Within LAK, zincblende HgTe is found to have a TO phonon frequency at Γ of 83.3 cm-1. Experiment gives HgTe (F-43m) a zone-centre TO phonon of 116 cm⁻¹.
Bi2Ge3O9 (P63/m) was studied in rev-vdW-DF2, where its formation energy per atom equals -1.6 eV/atom.
Within BEEF-vdW, tetragonal Gd1 O4 V1 (I41/amd, no. 141) is found to have a mean atomic volume of 14 Å3/atom. Measurements on Gd1 O4 V1 (I41/amd) find a volume of 13.63 Å³/atom (diffraction).
Within revPBE, rocksalt SrSe (Fm-3m, no. 225) is found to have a highest Γ phonon frequency (with NAC) of 189 cm-1 and a ν_LO(Γ) of 189 cm-1. When SrSe (Fm-3m) is measured, the zone-centre LO phonon is 201 cm⁻¹.